Simulation summary

tetragonal FeMoO6Sr2 [I4/m, #87]
functional: GGA-PBE
ΔH_f: -2.29 eV/atom

AsIrMg [P4/nmm, #129]
functional: r²SCAN
density: 9.46 g cm⁻³
ΔE vs. competing phases: 151 meV/atom
energy of cohesion: 4.31 eV/atom
DOS at the Fermi level: 0.40 per eV per atom

CrMnRbS2 [I-4m2, #119]
functional: r²SCAN
net magnetization: 0.00 μB/atom

TlAuBr2Cl2 [C2/c]
functional: r²SCAN+rVV10
ΔH_f: -0.65 eV/atom

MnO6V2 [C2/m, #12]
functional: r²SCAN+U
largest atomic magnetic moment: 4.08 μ_B
saturation magnetisation μ_0M_s: 0.00 T
E(lowest non-FM order) − E(FM): -8.5 meV per magnetic atom

rocksalt SrTe [Fm-3m, #225]
functional: HSE
calculated min. direct gap: 3.29 eV
density: 4.76 g cm⁻³
expt.: smallest direct gap = 3.6 eV (optical spectroscopy), density = 4.83 g/cm³ (rock-salt)

NaSr2NI2 [R-3m]
functional: r²SCAN
ΔH_f: -1.33 eV/atom

In2Pt3 [P63/mmc, #194]
functional: r²SCAN
calculated band-gap energy: 0.00 eV
expt.: band gap = 0 eV (a metal, no gap)

Au2BaO4 [I41/a, #88]
functional: r²SCAN
V/N: 15.4 Å3/atom
expt.: volume = 15.14 Å³/atom (diffraction)

B2BaO6Zr [R-3c, #167]
functional: HSE
calculated band-gap energy: 6.15 eV

F4KMo [Immm, #71]
functional: GGA-PBE
net magnetization: 0.00 μB/atom

NaAgCl2 [R-3m]
functional: r²SCAN
V/N: 21.7 Å3/atom

Al2CoLi2 [I4/mmm, #139]
functional: GGA-PBE
net magnetization: 0.00 μB/atom

Hf4Ni5Tm [Cmmm, #65]
functional: r²SCAN
V/N: 16.3 Å3/atom

In2IrMg [P42/mnm, #136]
functional: r²SCAN
density: 8.49 g cm⁻³
ΔE vs. competing phases: -48 meV/atom
energy of cohesion: 3.79 eV/atom
DOS at the Fermi level: 0.22 per eV per atom

AgBSe4Tl2 [P-1, #2]
functional: r²SCAN+rVV10
V/N: 24.7 Å3/atom